MoSi2-type FeAl2 (I4/mmm): theory against experiment

Lattice constant a: calculated: r²SCAN 2.966 Å; PBEsol 2.971 Å | expt.: 3.031 Å (powder XRD)
Lattice constant c: calculated: PBEsol 8.478 Å; r²SCAN 8.472 Å | expt.: 8.496 Å (powder XRD)